Calculated properties

## L12 TiIr₃ (Pm-3m), P = 2 GPa
r2SCAN results
volume: 14.2 Å³/atom
experimental value: TiIr3 (Pm-3m) at ambient pressure: volume = 14.36 Å³/atom (diffraction)

## SnGeSSe (Pm)
HLE16 results
calculated smallest direct gap: 1.214 eV

## TaPd₆Sb (P4/mmm)
r2SCAN results
density of states within about 0.2 eV of the Fermi level: 0.561 states/eV per atom
shear modulus (Hill average): 59.57 GPa
Young's modulus (Hill average): 160.9 GPa
elastic constant C11: 257.6 GPa
elastic constant C12: 151.0 GPa
elastic constant C13: 141.9 GPa

## NaMoF6 (Fm-3m)
PBEsol results
formation energy: -2.64 eV/atom

## Al₅N₃PAs (Imm2), -1% biaxial strain parallel to (010)
PET-OMat-S (machine-learned potential) results
volume: 14.2 Å³/atom

## C₁₆H₁₄IN₃Se₂ (P1)
HSE06+D3(BJ) results
remark: doubtful: it includes the strain energy of another functional's geometry
formation energy: 0.06 eV/atom

## BaMgAg₂Ta₂O₈ (P-3)
PBEsol results
remark: doubtful
hole mass (harmonic mean over directions): 3.017 m_e

## Sc3RhCo2 (I4/mmm)
PBEsol results
net magnetic moment: 0.00 μB/atom